First-principles data

Q: What does LAK give for A15 GeNb3 (Pm-3n, no. 223)?
A: The atomic volume is 18.1 Å3/atom.
When it is measured, the volume is 17.25 Å³/atom (diffraction).

Q: What does DFT-LDA give for HfN2Sc (P4/nmm, no. 129) (4/4 superlattice)?
A: The atomic volume is 11.0 Å3/atom.

Q: What does PET-OMat-S (machine-learned potential) give for IrPt (R-3m, no. 166) (1/1 superlattice)?
A: The atomic volume is 15.0 Å3/atom.

Task: estimate the PBE+D3(BJ) result for MoSSeTe2W (P3m1, no. 156) (2/2 superlattice).
Answer: atomic volume 21.1 Å3/atom

Task: estimate the r²SCAN result for CoNiSi4 (P4/nmm, no. 129) (2/2 superlattice).
Answer: atomic volume 12.7 Å3/atom

Q: What does GGA-PBEsol give for GeO4Sn (P-421m, no. 113)?
A: The atomic volume is 10.8 Å3/atom.

Task: estimate the r²SCAN+D3(BJ) result for HfSSe (C2/m, no. 12).
Answer: atomic volume 23.8 Å3/atom

Task: estimate the GFN1-xTB (tight binding) result for GeSiSn2 (P2/c, no. 13) (2/2 superlattice).
Answer: atomic volume 27.6 Å3/atom

Task: estimate the r²SCAN result for GeSi7Ta4 (Imm2, no. 44).
Answer: atomic volume 14.7 Å3/atom

Task: estimate the GGA-PBEsol result for MnP-type PdGe (Pnma).
Answer: atomic volume 15.8 Å3/atom
Experimentally, it has a volume of 15.75 Å³/atom (diffraction).

Task: estimate the MACE-MPA-0 (machine-learned potential) result for GeNiRuSi (Pm, no. 6).
Answer: atomic volume 13.7 Å3/atom

Q: What does SevenNet-l3i5+D3(BJ) (machine-learned potential) give for ScNbO4 (Cmmm)?
A: The atomic volume is 12.1 Å3/atom.